Crystal & Symmetry & Theory & Calculated VBM–CBM gap [eV] & experimental value \\
\hline
GaTaO$_{4}$ (gallium tantalum oxide) & P2$_{1}$, monoclinic & HSEsol & 4.67 & GaTaO4 (P2/c): band gap 4.61 eV (powder, diffuse reflectance) \\
CsCoFeO$_{4}$ (cesium cobalt iron oxide) & P312, trigonal & r2SCAN & 1.18 & - \\